formula  symmetry  case  functional  DFT-RPBE band gap energy Eg [eV]  experiment
Hf5NiSn3  P63/mcm  compare: mixture  RPBE  0.00  -
Sc₈CN₃  R3̄m  compare: mixture  RPBE  0.00  -
Ge₂₃O₄₈C  C2  compare: mixture  RPBE  2.88  -
Ti₂S  Pnnm  compare: elements  RPBE  0.00  band gap 0 eV (metallic, no gap)
Sc4NiCd  F-43m  compare: elements  RPBE  0.00  -
InNi₂Sc₂  P4/mbm  compare: mixture  RPBE  0.00  -
Ag₅Ca₃  P6̄2m  compare: mixture  RPBE  0.00  -
Ti₁₅ScN₈  Imm2  compare: mixture  RPBE  0.00  -
scandium digermanide (ScGe₂)  Cmcm  compare: mixture  RPBE  0.00  band gap 0 eV (a metal, no gap)